With HSE06 hybrid DFT, we obtain for SrYAgTe3 [Cmcm, No. 63] (lattice parameters set to BaYAgTe3 values) a theoretical band gap E_g of 1.54 eV.

Calculations on BiSAt [P2_1/m, No. 11] with PET-MAD-S 1.6 (machine-learned potential) (remark: doubtful: it relaxed to a cell whose proportions differ from the given one's by over 8%) yield an average volume per atom of 37.4 A^3/atom.

With r2SCAN meta-GGA, we obtain for ScAlPAs [P-4m2, No. 115] an electron band mass of 0.50 m₀.

With HSE06 hybrid DFT, we obtain for Ti2TaWN2 [P4mm, No. 99] a theoretical band gap E_g of 0.00 eV.

Calculations on TaNb2Sb3 [Imm2, No. 44] (at a pressure of 3 GPa) with DFT (PBEsol) (remark: without LO-TO splitting) yield an ω_max(Γ) of 254 1/cm.

Calculations on Cs2CdCl2Br2 [I4/mmm] with WC yield an isotropic shear modulus μ (Hill approximation) of 6.65 GPa, a VRH-averaged elastic modulus E of 17.68 GPa, a C11 of 38.23 GPa, a C12 of 8.98 GPa and a C13 of 8.24 GPa.

Calculations on orthorhombic CaZrO3 [Pnma] with HSE06 hybrid DFT yield a theoretical band gap E_g of 5.64 eV.

Calculations on CoNi8 [I4/mmm, No. 139] with DFT-LDA (remark: doubtful: it includes the strain energy of another functional's geometry) yield a heat of formation of 0.00 eV/atom.

Calculations on Be3CdSeTe3 [R3m, No. 160] with SevenNet-l3i5 (machine-learned potential) yield an isotropic shear modulus μ (Hill approximation) of 17.42 GPa, a VRH-averaged elastic modulus E of 46.13 GPa, a C11 of 61.96 GPa, a C12 of 27.46 GPa, a C13 of 31.54 GPa and a C33 of 97.50 GPa.

Calculations on TiAl3-type Pd3In [I4/mmm, No. 139] (at a pressure of 7.5 GPa) with HSE06 hybrid DFT yield an electronic density of states near the Fermi level (within about 0.2 eV) of 0.267 states/eV per atom and a Fermi velocity averaged over the Fermi surface of 9.541 10⁵ m/s.

Calculations on BaZnGa [P6_3/mmc, No. 194] with PET-OMat-S (machine-learned potential) (remark: without LO-TO splitting) yield an ω_max(Γ) of 168 1/cm.

With r2SCAN meta-GGA, we obtain for BaCaCdSb2 [Cmc2_1, No. 36] an average volume per atom of 33.5 A^3/atom.

With DFT-LDA, we obtain for dimolybdenum carbide (Mo2C) [P-3m1, No. 164] (lattice parameters set to Ta2C values) an electronic density of states near the Fermi level (within about 0.2 eV) of 0.617 states/eV per atom and a Fermi velocity averaged over the Fermi surface of 5.261 10⁵ m/s.

Calculations on LaSc3 [P-6m2, No. 187] with DFT (PBEsol) (remark: without LO-TO splitting) yield an ω_max(Γ) of 213 1/cm.

With WC, we obtain for Si5C [P-6m2, No. 187] (-3% strain applied along the [1-100] axis) an electronic density of states near the Fermi level (within about 0.4 eV) of 0.135 states/eV per atom.

Calculations on scandium aluminate (ScAlO3) [R3c, No. 161] with r2SCAN meta-GGA yield an average volume per atom of 9.8 A^3/atom. As measured, ScAlO3 (Pnma) has a volume of 9.30 Å³/atom (283 K, diffraction).

With DFT (PBEsol), we obtain for NbAu3 [P6_3/mmc, No. 194] an electronic density of states near the Fermi level (within about 0.2 eV) of 0.948 states/eV per atom, an isotropic shear modulus μ (Hill approximation) of 51.34 GPa, a VRH-averaged elastic modulus E of 141.1 GPa, a C11 of 229.8 GPa, a C12 of 168.8 GPa and a C13 of 138.8 GPa.

Calculations on MnFe [P-6m2, No. 187] with DFT-LDA yield an electronic density of states near the Fermi level (within about 0.2 eV) of 1.081 states/eV per atom and a Fermi velocity averaged over the Fermi surface of 3.717 10⁵ m/s.

Calculations on Cd3PbSn2Se4Te2 [C2, No. 5] with HSE06 hybrid DFT (remark: doubtful: the cell and its end members may not have kept one structure) yield an alloy formation enthalpy from the Immm parent compounds Pb2SnSe2Te and Cd2SnSe2Te of 4.550 meV per atom.

With rev-vdW-DF2, we obtain for CaAgP [P6_3/mmc, No. 194] an average volume per atom of 20.6 A^3/atom. In the lab, CaAgP (P-62m) shows a volume of 19.93 Å³/atom (diffraction).

With PBEsol+U, we obtain for Gd3AlC [Pm-3m] (-2.4% biaxial strain in the (001) plane) an electronic density of states near the Fermi level (within about 0.2 eV) of 0.576 states/eV per atom, a spin polarization near E_F of -21.86 %, a maximum local spin moment of 6.918 μB, an E(ε) − E(0) of 16.24 meV per atom and a ⟨σ_∥⟩ (tension positive) of -4.699 GPa.

With DFT-LDA, we obtain for Au2Ag2SnSb [I4mm, No. 107] (lattice parameters set to Au2Cu2SnSb values) an electronic density of states near the Fermi level (within about 0.2 eV) of 0.296 states/eV per atom.

Calculations on Hf2TiS3Se3 [P3m1, No. 156] with DFT-LDA (remark: doubtful: the gap is so narrow that the bands may be crossed or inverted) yield a theoretical band gap E_g of 0.13 eV.

With r2SCAN meta-GGA, we obtain for thortveitite-type scandium pyrogermanate [C2/m, No. 12] (-0.75% (100) biaxial strain) an E(ε) − E(0) of 0.891 meV per atom and a ⟨σ_∥⟩ (tension positive) of -1.531 GPa.

Calculations on ordered AgGaS1.5Te0.5 [C2, No. 5] with r2SCAN meta-GGA yield an average volume per atom of 23.5 A^3/atom.

Calculations on hexagonal Laves phase Be2V with DFT (PBEsol) yield a room-temperature resistivity of 31.7 μΩ cm.

Calculations on GeTiO4 [Cc] (on the lattice of GeSiO4) with r2SCAN+D3(BJ) (remark: without LO-TO splitting) yield an ω_max(Γ) of 1027 1/cm.

With DFT (PBEsol), we obtain for NbVB4 [Pmmm, No. 47] (1:1 superlattice) a heat of formation of -0.76 eV/atom.

With HISS, we obtain for Li3CeBi2 [P-3m1, No. 164] (+1.5% (10-10) biaxial strain) an average volume per atom of 24.7 A^3/atom. When unstrained Li3CeBi2 (P-3m1) is measured, the volume is 23.63 Å³/atom (200 K, diffraction).

With r2SCAN meta-GGA, we obtain for ScRhNiCd [F-43m] a heat of formation of -0.48 eV/atom.

Calculations on Ti3MoIr2 [Cmmm, No. 65] with DFT-LDA yield a theoretical band gap E_g of 0.00 eV.

With PET-OMat-S (machine-learned potential), we obtain for NaRuF6 [R-3] (-0.5% biaxial strain in the (0001) plane) (remark: doubtful: it relaxed to a cell whose proportions differ from the given one's by over 8%) an E(ε) − E(0) of -0.007 meV per atom and a ⟨σ_∥⟩ (tension positive) of 0.003 GPa.